Simulation summary

Q: What does PBE+D3(BJ) give for SSeZn2 (space group P3m1) ((0001) plane strained biaxially by +0.5%)?
A: The electron band mass is 0.15 m0.

Task: estimate the PET-OMAD-S (machine-learned potential) result for LiCuSb (space group P63mc).
Answer: stiffness matrix element C44 18.45 GPa

Q: What does DFT-r2SCAN give for L12 Ni3Pd (space group Pm-3m)?
A: The degree of spin polarisation around EF is -82.67 % and the max. atomic spin moment ms is 0.800 Bohr magnetons.

Q: What does PBE0 give for GaIn3Se3Te (space group P3m1) (+2% [11-20] uniaxial strain)?
A: The theoretical band gap is 1.49 eV.

Task: estimate the DFT (LDA) result for KNbO6Sb2 (space group P4mm).
Answer: reciprocal of the direction-averaged inverse hole effective mass 5.641 m0

Task: estimate the DFT-PBEsol result for europium monoselenide (space group Fm-3m) (lattice fixed to that of EuS).
Answer: average distance from each atom to its closest neighbor 2.857 Å and average nearest-neighbor distance at the 6-coordinate Se site 2.857 Å

Q: What does DFT-PBEsol give for Al4RhRu3 (space group P4/mmm) (P4/mmm-ordered, unlike-pair fraction 50%)?
A: The total energy with respect to the Im-3m-ordered phase is -3.956 meV per atom.

Task: estimate the DFT-PBEsol result for AlGaO6Sc2 (space group Cm) (lattice fixed to that of In2GaAlO6).
Answer: theoretical Eg (direct) 2.807 eV

Task: estimate the DFT-PBEsol result for BaO6PbSn2 (space group Pm) (lattice fixed to that of BaPbTi2O6).
Answer: average distance from each atom to its closest neighbor 2.115 Å and average nearest-neighbor distance at the 6-coordinate Sn site 1.991 Å

Task: estimate the r2SCAN+SOC result for AlN4Sc3 (space group Cmmm).
Answer: lowest zone-centre optic mode frequency (negative when imaginary) 180.0 cm-1

Q: What does DFT-r2SCAN give for AlC2Ta3 MAX phase ((0001) plane strained biaxially by +3.6%)?
A: The volume per atom is 13.8 Å^3/atom.
In the lab, unstrained AlC2Ta3 (P63/mmc) shows a volume of 13.32 Å³/atom (293 K, diffraction).

Task: estimate the DFT-PBEsol result for Al2Ni3Ti3 (space group Pm).
Answer: volume per atom 13.3 Å^3/atom

Task: estimate the DFT-PBE result for Sr2PbSnO6 (space group C2/m) (on the lattice of Ba2PbSnO6).
Answer: theoretical Eg (direct) 0.642 eV

Task: estimate the rev-vdW-DF2 result for BrMn2P (space group R3m).
Answer: volume per atom 19.4 Å^3/atom

Q: What does PET-OMAD-S (machine-learned potential) give for BaHg (space group Pm-3m)?
A: The bulk modulus K is 27 GPa.

Q: What does DFT-PBEsol give for monoclinic ZrO2 (space group P21/c) (-3% biaxial strain in the (001) plane)?
A: The d_max from Zr to its first coordination shell is 2.275 Å and the out-of-plane strain ε⊥ for the (001) orientation is 3.215 %.

Q: What does WC give for magnesium germanium nitride (space group R3m) ((0001) plane strained biaxially by +0.8%)?
A: The strain energy is 1.433 meV per atom and the average in-plane normal stress (+ tensile, − compressive) is 2.290 GPa.

Task: estimate the DFT-r2SCAN result for Al5InP6 (space group Cm).
Answer: mass density 2.825 g/cc, average distance from each atom to its closest neighbor 2.378 Å, cell length a 20.38 Å, lattice parameter b 3.922 Å, c 6.793 Å and ∠(a, c) of the conventional cell 109.5 deg

Task: estimate the SevenNet-0+D3(BJ) (machine-learned potential) result for hafnium germanate (space group C2/m).
Answer: lowest zone-centre optic mode frequency (negative when imaginary) 81.13 cm-1

Task: estimate the PBE+D3(BJ) result for GaAlSeS (space group P3m1).
Answer: reciprocal of the direction-averaged inverse hole effective mass 0.413 m0, G_Hill 20.15 GPa, E_Hill 50.26 GPa, stiffness matrix element C11 101.6 GPa and stiffness matrix element C12 26.86 GPa

Q: What does DFT-r2SCAN give for CoPd (space group R-3m) (remark: not the ground state)?
A: The net magnetic moment μ is 0.00 μ_B/atom.
In the lab, CoPd (phase not stated) shows a saturation moment per atom of 1.16 μB.

Task: estimate the DFT-PBEsol result for rhombohedral bismuth iron oxide (at 10 gigapascals).
Answer: max. atomic spin moment ms 3.588 Bohr magnetons
Experiment gives BiFeO3 (R3c) at ambient pressure an ordered moment of 3.8 μB (for Fe, approximate).

Task: estimate the DFT-PBEsol result for CaCuSe2 (space group P4/mmm).
Answer: stiffness matrix element C13 24.24 GPa, stiffness matrix element C33 57.90 GPa, stiffness matrix element C44 9.59 GPa, VRH Poisson's ratio 0.360, polycrystalline longitudinal sound velocity 3.978 km/s and polycrystalline shear wave velocity 1.860 km/s

Task: estimate the LAK result for Pd3Cd7 (space group Im-3m).
Answer: average DOS within approximately ±0.4 eV of the Fermi level 0.361 states/eV per atom

Task: estimate the PBE+D3(BJ) result for ferruccite (sodium borofluoride) (space group Cmcm) (remark: doubtful: the cell isn't fully relaxed).
Answer: heat of formation -2.94 eV per atom
In experiments on it, the formation enthalpy is -1844.7 kJ/mol (298 K).

Task: estimate the SevenNet-0+D3(BJ) (machine-learned potential) result for Al2GeSiO7 (space group Cm) (remark: without LO-TO splitting).
Answer: highest Γ-point phonon frequency 1098 cm-1

Q: What does DFT-PBEsol give for Cl6Cs2GaLi (space group R-3m) (lattice fixed to that of Cs2LiScCl6)?
A: The reciprocal of the direction-averaged inverse hole effective mass is 1.702 m0.

Task: estimate the DFT-PBE result for Si3Sn (space group P-4m2) (+1.5% [110] uniaxial strain).
Answer: strain energy 1.513 meV per atom and longitudinal stress in uniaxial tension (+) or compression (−) 1.380 GPa

Task: estimate the HSE06@PBE result for K2NbO6Ta (space group P4/mmm) ((001) biaxial strain, ε∥ = +2%, ε⊥ = 0).
Answer: theoretical Eg (direct) 3.754 eV

Q: What does WC give for MgO2Zn (space group P4/mmm) ((001) plane strained biaxially by +0.75%)?
A: The strain energy is 0.653 meV per atom and the average in-plane normal stress (+ tensile, − compressive) is 2.150 GPa.

Task: estimate the PBE0@PBE result for MoO6W (space group Cmm2) (starting from Cmm2 polymorph 1).
Answer: theoretical band gap 3.33 eV

Q: What does DFT (LDA) give for Hf3MoN6Ti2 (space group Pm)?
A: The average DOS within approximately ±0.4 eV of the Fermi level is 0.373 states/eV per atom.